DFT (r2SCAN) predicts that Au2 Bi1 In1 (#123) (-1.5% [100] uniaxial strain) has an average volume per atom of 24.4 Å^3/atom.

SCAN+rVV10 predicts that O6 Ru1 Sr2 Ti1 (#225) has an average volume per atom of 11.9 Å^3/atom.

SCAN+rVV10 predicts that Mo4GaC2P (P-6m2) has an average volume per atom of 12.9 Å^3/atom.

PET-OMat-S (machine-learned potential) predicts that AgBiTe2 (I-42d) has an average volume per atom of 39.2 Å^3/atom. In experiments on AgBiTe2 (P-3m1), the volume is 29.89 Å³/atom (diffraction).

PET-OMat-S (machine-learned potential) predicts that As3 Co2 Fe2 P1 Pd4 (#42) has an average volume per atom of 13.8 Å^3/atom.

PET-OMat-S (machine-learned potential) gives TaMoN2 (P-6m2) an average volume per atom of 10.6 Å^3/atom.

PET-OMat-S+D3(BJ) (machine-learned potential) predicts that Cs1 N2 V1 (#227) (-0.5% [110] uniaxial strain) has an average volume per atom of 18.2 Å^3/atom.

DFT (PBEsol) predicts that Ga1 In5 Sb6 (#156) has an average volume per atom of 33.3 Å^3/atom.

MS0 gives Bi2 O2 Se1 (#139) an average volume per atom of 18.6 Å^3/atom. In the lab, it shows a volume of 18.49 Å³/atom (diffraction).

DFT (PBEsol) predicts that Nb1 O4 Si1 (#119) has an average volume per atom of 10.9 Å^3/atom.

DFT (r2SCAN) predicts that Br1 Cs1 I1 (#8) has an average volume per atom of 52.9 Å^3/atom.

hybrid DFT (HSE06) gives Ba4 Br1 Ge1 I1 Te1 (#10) an average volume per atom of 43.1 Å^3/atom.

SevenNet-0 (machine-learned potential) gives Mo1 O6 Sr3 (#14) (pressurized to 6 GPa) an average volume per atom of 14.4 Å^3/atom.

MACE-MPA-0 (machine-learned potential) gives Ag1 Cu1 O3 (#5) an average volume per atom of 12.1 Å^3/atom.

DFT (r2SCAN) gives Al1 As1 In4 P3 Sb1 (#1) an average volume per atom of 26.8 Å^3/atom.

DFT (r2SCAN) predicts that ε1-Cu3Ge (Pmmn) (-2% uniaxial strain along [100]) has an average volume per atom of 12.3 Å^3/atom.